Calculated properties

PBE0-1/3 gives Zn₄P₂BrCl (space group #82) a volume per atom of 23.1 Å^3/atom.
GGA-PBEsol gives Sr₂BaCa₃N₂Sb₂ (space group #69) a volume per atom of 25.5 Å^3/atom.
GGA-PBEsol gives LaSc3Al4O12 (space group Im-3m) a volume per atom of 9.7 Å^3/atom.
r²SCAN gives Ni7Ge2Si (space group I4/mmm) a volume per atom of 12.0 Å^3/atom.
GGA-PBEsol predicts that Al₃InPSb₃ (space group #6) has a volume per atom of 28.0 Å^3/atom.
GGA-PBEsol predicts that Ta₁₄SiGe (space group #65) has a volume per atom of 17.3 Å^3/atom.
r2SCAN+rVV10 gives the potassium indium bromide K₃InBr₄ (space group #139) a volume per atom of 35.1 Å^3/atom.
r2SCAN+D3(BJ) predicts that SrBeAsH (space group #156) has a volume per atom of 16.0 Å^3/atom.
r²SCAN predicts that Cu₂CdGeTe₄ (space group #42) has a volume per atom of 28.5 Å^3/atom.
PET-OMat-S (machine-learned potential) predicts that full-Heusler Rh₂NiSn has a volume per atom of 14.8 Å^3/atom. Measurements on it find a volume of 14.44 Å³/atom (diffraction).
GGA-PBEsol gives the Nb-W-Cu-Al compound Nb₂WCu₂Al₄ (space group #8) a volume per atom of 14.8 Å^3/atom.
HSE gives the cesium ytterbium chloride Cs₂YbCl₄ (space group #139) a volume per atom of 37.1 Å^3/atom.
MACE-MPA-0 (machine-learned potential) predicts that Ni6ZnGa8 (space group R-3) has a volume per atom of 14.2 Å^3/atom.
rev-vdW-DF2 predicts that Ga4Al4Te3SeS4 (space group P3m1) has a volume per atom of 25.6 Å^3/atom.
PET-OMat-S (machine-learned potential) predicts that Ga₃NAsSb (space group #44) has a volume per atom of 20.9 Å^3/atom.
GGA-PBEsol predicts that the zirconium titanium carbide ZrTiC₂ (space group #166) has a volume per atom of 11.3 Å^3/atom.
MACE-MPA-0 (machine-learned potential) gives the La-Y-Ni-Au compound La₅YNi₄Au₄ (space group #2) a volume per atom of 23.9 Å^3/atom.
GGA-PBEsol gives the La-Pd-In compound La₂Pd₂In (space group #127) a volume per atom of 23.9 Å^3/atom.
r2SCAN+rVV10 gives ScCu4P2 (space group R-3m) a volume per atom of 13.2 Å^3/atom.
AM05 predicts that chromium tetraboride (space group #71) has a volume per atom of 7.2 Å^3/atom. Experiment gives it a volume of 7.48 Å³/atom (293 K, diffraction).
HSE gives Sr₄BiTe₂Br (space group #139) a volume per atom of 37.5 Å^3/atom.
GGA-PBEsol predicts that the Fe-Sn-Pb compound FeSnPb (space group #46) has a volume per atom of 19.7 Å^3/atom.
WC gives CdIn₂SiAs₄ (space group #121) a volume per atom of 25.9 Å^3/atom.
PET-MAD-S 1.6 (machine-learned potential) gives LaYPo₂ (space group #123) a volume per atom of 33.9 Å^3/atom.